DFT results

Q: What does GGA-PBE give for Ga3 In1 P3 Sb1 [Pmm2] (-1.2% uniaxial deformation along [100])?
A: The cell volume per atom is 24 Å^3/atom.

Task: estimate the GGA-PBEsol result for wurtzite cadmium sulphide [P63mc] (-1% uniaxial deformation along [11-20]).
Answer: cell volume per atom 25 Å^3/atom
As measured, unstrained CdS (P63mc) has a volume of 25.12 Å³/atom (diffraction).

Task: estimate the PET-MAD-S 1.6 (machine-learned potential) result for ruthenium iridium nickel silicide (RuIrNiSi6) [I4mm] (pressure: 4.5 GPa).
Answer: cell volume per atom 14 Å^3/atom

Q: What does MACE-MPA-0 (machine-learned potential) give for Al2SiO5 [Pnnm] (-2.25% biaxial strain in the (001) plane)?
A: The cell volume per atom is 11 Å^3/atom.
In experiments on unstrained Al2SiO5 (Pnnm), the volume is 10.70 Å³/atom (298 K, diffraction).

Q: What does LDA give for intermetallic ReMn2Sn [Fm-3m] (remark: doubtful)?
A: The cell volume per atom is 13 Å^3/atom.

Task: estimate the LDA result for In (indium) [I4/mmm].
Answer: cell volume per atom 25 Å^3/atom
In the lab, it shows a volume of 25.49 Å³/atom (diffraction).

Task: estimate the PET-OMat-S (machine-learned potential) result for HfZr3Se8 [C2/m].
Answer: cell volume per atom 22 Å^3/atom

Task: estimate the GGA-PBEsol result for HfSnGe4Si2O16 [Cm].
Answer: cell volume per atom 10 Å^3/atom

Q: What does PET-OMat-S (machine-learned potential) give for titanium nickel tin germanide (Ti5NiSnGe) [Amm2]?
A: The cell volume per atom is 16 Å^3/atom.

Task: estimate the rigid-ion Morse (force field) result for strontium zinc tin oxide (Sr2ZnSn3O9) [P4/mmm] (pressure: 4.5 GPa).
Answer: cell volume per atom 13 Å^3/atom

Task: estimate the AM05 result for Cd2SeTe [R3m].
Answer: cell volume per atom 32 Å^3/atom

Task: estimate the GGA-PBEsol result for cesium dysprosium copper chloride (Cs2DyCuCl6) [Fm-3m].
Answer: cell volume per atom 27 Å^3/atom